Au2O (Pn-3m, #224) / HSE06+D3(BJ) / computed bandgap: 1.15 eV
YSc2GaN4 (P4/mmm, #123), in the YSc2InN4 lattice / GGA-PBE / computed lowest direct band-gap energy E_dir: 0.376 eV
InAlNSb (P3m1, #156) / PBE+D3(BJ) / bulk modulus B0: 69 GPa
Nb3AlC2 (P6_3/mmc, #194), -1.5% strain applied along the [0001] axis / GGA-PBEsol / computed bandgap: 0.00 eV
Na4MgAu (I422, #97) / PET-OMAD-S (machine-learned potential) / mean atomic volume: 27.6 Å³/atom
cubic SrTiO3 (Pm-3m), +0.5% biaxial strain in the (001) plane / GGA-PBEsol / computed bandgap: 1.75 eV [lab value: unstrained SrTiO3 (Pm-3m): band gap 3.2 eV (bulk)]
WSe3 (P4/ncc), -3% biaxial strain in the (001) plane, other dimensions held / PBE+D3(BJ) / energy difference ΔE with respect to the unstrained lattice: 26.79 meV per atom / mean in-plane stress σ∥ (positive = tensile): -5.380 GPa
Sr2BiNbO6 (Pmm2, #25) / MACE-MPA-0 (machine-learned potential) (remark: without LO-TO splitting) / highest Γ-point phonon frequency: 701 cm-1
CrFeCo2N4 (Cm, #8), (001) biaxial strain, ε = -1.5% / GGA-PBEsol / density of states within about 0.2 eV of the Fermi energy: 0.709 states/eV per atom / energy difference ΔE with respect to the unstrained lattice: 3.343 meV per atom / mean in-plane stress σ∥ (positive = tensile): -3.606 GPa
ordered PdGe0.4Si0.6 (C2/m, #12), at p = 2 GPa / GGA-PBE / computed bandgap: 0.00 eV
ordered In0.5GaAl0.5O3 (Cm, #8) / GGA-PBE / computed bandgap: 2.12 eV
WO3 (P4/nmm) / r²SCAN / mean atomic volume: 14.0 Å³/atom [lab value: volume 13.83 Å³/atom (diffraction)]
GaTeCl, nanosheet / HSE / conduction band minimum below the vacuum level: 3.91 eV
NbPtS2Se2 (P-6m2, #187) / rev-vdW-DF2 / ΔEf: -0.57 eV atom⁻¹
Cs2MoCl3Br3 (R3m, #160) / GGA-PBEsol / density of states within about 0.2 eV of the Fermi energy: 0.740 states/eV per atom / DOS spin polarization near EF: 100 % / maximum spin magnetic moment on a single atom: 1.594 μ_B
BiSbI6, sheet / GGA-PBE / computed bandgap: 2.31 eV
MoMn (Cmmm, #65), +1% strain along the [100] axis, no transverse cell relaxation / DFT-LDA / density of states within about 0.2 eV of the Fermi energy: 1.068 states/eV per atom / average Fermi velocity: 4.067 10⁵ m/s / DOS spin polarization near EF: 39.91 % / maximum spin magnetic moment on a single atom: 1.411 μ_B
Cd5S3SeTe (Imm2) / r²SCAN / density ρ: 5.145 g cm⁻³ / nearest-neighbor distance averaged over all atoms: 2.607 angstrom / lattice parameter along the a axis: 4.313 angstrom / b: 4.313 angstrom / cell length c: 30.01 angstrom / mean Cd-site bond distance (CN = 4): 2.630 angstrom
ScBi2RuO6 (R3, #146) / SevenNet-0 (machine-learned potential) (remark: without LO-TO splitting) / highest Γ-point phonon frequency: 586 cm-1
TiMo2TaTe8 (Pmm2, #25) / rVV10 / computed bandgap: 0.00 eV
AuCrTe2 (P-3m1), +1% biaxial strain in the (11-20) plane / GGA-PBE / out-of-plane strain ε⊥ for the (11-20) orientation: -1.255 %
PrV4Mn4Co4 (I4/mmm, #139) / GGA-PBE / ΔEf: -0.07 eV atom⁻¹
Ba4AlSn3 (Pmm2, #25) / PET-MAD-S 1.6 (machine-learned potential) / ΔEf: -0.72 eV atom⁻¹
BiSbTe3, nanosheet, uniaxial strain of +1.5% in the sheet plane, transverse to the shortest primitive vector / GGA-PBEsol / transverse in-plane strain ε_trans: -0.361 %